Mo2S3Se (space group P-3m1), +3% shear strain between [1-100] and [11-20] by GFN1-xTB (tight binding) -> m_e* 0.96 mₑ
GaScAl2O6 (space group R3), -0.75% biaxial strain in the (0001) plane by PET-MAD-S 1.6+D3(BJ) (machine-learned potential) -> strain energy 1.699 meV/atom, ⟨σ_∥⟩ (tension positive) -3.828 GPa
wurtzite zinc telluride by PBE0@PBE -> calculated E_g^dir 2.665 eV; vs experiment: ZnTe (P63mc): band gap 2.3 eV (nanostructure, micro-photoluminescence of single nanowires at room temperature)
In2NP (space group Pmc21) by r2SCAN+rVV10 -> lowest zone-centre optic mode frequency (negative when imaginary) 60.41 cm-1
Al₃B₅N₈ (space group Cm, monoclinic) by r²SCAN -> m_e* 0.40 mₑ
B1 lithium chloride by GGA-PBE (remark: doubtful) -> directionally averaged hole effective mass (harmonic mean) 1.155 mₑ
Ge₃SiO₈ (space group P2/m, monoclinic), (100)-plane biaxial strain: +2%, cell clamped out of plane by HSE06@PBE -> calculated energy gap 3.62 eV
Mo2N (space group R-3m), -1.5% biaxial strain in the (0001) plane by PW91 -> N(E) within ~0.2 eV of E_F 0.565 states/eV per atom, average Fermi velocity 4.029 10⁵ m/s